Calculated properties

N3Cl (space group Cmc21) by rVV10 => mean atomic volume 16.6 A^3/atom
PbSiGe$_{2}$ (space group C2/m), uniaxial [010] strain of +3% by PET-OMat-S (machine-learned potential) => mean atomic volume 27.5 A^3/atom
delafossite InAgO$_{2}$, uniaxial [11$\bar{2}$0] strain of +1% by SOGGA => mean atomic volume 14.6 A^3/atom; vs expt.: unstrained InAgO2 (R-3m): volume = 14.63 Å³/atom (diffraction)
LuCu2O4 (space group I41/a) by DFT-HSE06 => mean atomic volume 10.6 A^3/atom
Ti$_{3}$S$_{3}$Se$_{2}$Te (space group R3), at 0.5 gigapascals by vdW-DF-C09 => mean atomic volume 20.6 A^3/atom
Cu$_{5}$YAs (space group P4/mmm) by DFT-r2SCAN => mean atomic volume 16.0 A^3/atom
beta-Nb$_{2}$C by DFT-r2SCAN => mean atomic volume 14.0 A^3/atom
TlNaTe$_{2}$ (space group R$\bar{3}$m) by DFT-r2SCAN => mean atomic volume 31.7 A^3/atom
ordered Ca$_{2}$NBr$_{0.5}$I$_{0.5}$ (space group R$\bar{3}$m) by DFT-r2SCAN => mean atomic volume 21.6 A^3/atom
HgK$_{2}$SiSe$_{4}$ (space group I$\bar{4}$2m), uniaxial [001] strain of -2.4% by DFT-r2SCAN => mean atomic volume 27.2 A^3/atom
Ga$_{4}$Co$_{3}$Fe (space group P4/mmm) by DFT-PBEsol => mean atomic volume 11.5 A^3/atom
Al$_{6}$IrNiRh$_{4}$ (space group I4/mmm) by DFT-HSE06 => mean atomic volume 13.0 A^3/atom
Zr$_{2}$CaTeO$_{8}$ (space group Cmmm), (001)-plane biaxial strain: -3% by DFT-r2SCAN => mean atomic volume 12.3 A^3/atom
ordered Cd$_{0.5}$Zn$_{0.5}$Sn$_{0.5}$Ge$_{0.5}$O$_{2}$ (space group Pm) by r2SCAN+D3(BJ) => mean atomic volume 14.1 A^3/atom
Ni$_{2}$PdGe$_{4}$ (space group R$\bar{3}$m) by MACE-MPA-0 (machine-learned potential) => mean atomic volume 15.7 A^3/atom
InGa3P2Sb2 (space group P3m1), -1.5% biaxial strain in the (0001) plane by DFT-r2SCAN => mean atomic volume 25.2 A^3/atom
NaPVO$_{4}$ (space group I$\bar{4}$) by r2SCAN+D3(BJ) => mean atomic volume 13.8 A^3/atom
Rh$_{6}$BaSi$_{4}$ (space group P$\bar{6}$m2) by SOGGA => mean atomic volume 14.7 A^3/atom
In$_{2}$TaTi$_{3}$ (space group P4/mmm) by SCAN+rVV10 => mean atomic volume 18.2 A^3/atom
LiCsSe (space group P$\bar{6}$m2) by DFT-PBEsol => mean atomic volume 29.7 A^3/atom
Zn$_{3}$MoTi$_{2}$ (space group P4/mmm) by DFT-r2SCAN => mean atomic volume 14.8 A^3/atom
antiperovskite InSc$_{3}$N (space group Pm$\bar{3}$m), uniaxial [111] strain of -3% by DFT-HSE06 => mean atomic volume 17.3 A^3/atom; vs expt.: unstrained InSc3N (Pm-3m): volume = 17.60 Å³/atom (diffraction)
TiTaWPt (space group F-43m) by rSCAN => mean atomic volume 16.1 A^3/atom
ordered ZnSe$_{0.4}$S$_{0.4}$Te$_{0.2}$ (space group Imm2) by DFT-PBEsol => mean atomic volume 22.0 A^3/atom
Pd$_{2}$Au$_{3}$NiCr$_{2}$ (space group Fmmm) by DFT-r2SCAN => mean atomic volume 15.3 A^3/atom
HfRhCuAl (space group F-43m) by MACE-MPA-0 (machine-learned potential) => mean atomic volume 15.4 A^3/atom
Ta$_{3}$C$_{2}$P (space group P6$_{3}$/mmc) by DFT-HSE06 => mean atomic volume 12.4 A^3/atom
Zr$_{2}$LaSrO$_{6}$ (space group I$\bar{4}$2m) by DFT-r2SCAN => mean atomic volume 14.0 A^3/atom
Ge$_{6}$SiC (space group P3m1), (0001)-plane biaxial strain: -1.5% by GFN1-xTB (tight binding) => mean atomic volume 20.8 A^3/atom
rutile-type ZrO$_{2}$ (space group P4$_{2}$/mnm), (001)-plane biaxial strain: +2% by rigid-ion Morse (force field) => mean atomic volume 13.1 A^3/atom; vs expt.: unstrained ZrO2 (P21/c): volume = 11.72 Å³/atom (diffraction)
Al$_{4}$Rh$_{3}$Ru (space group Pmmm) by DFT-PBEsol => mean atomic volume 13.1 A^3/atom
RhTeS$_{2}$ (space group C2/m) by PET-OMAD-S (machine-learned potential) => mean atomic volume 20.7 A^3/atom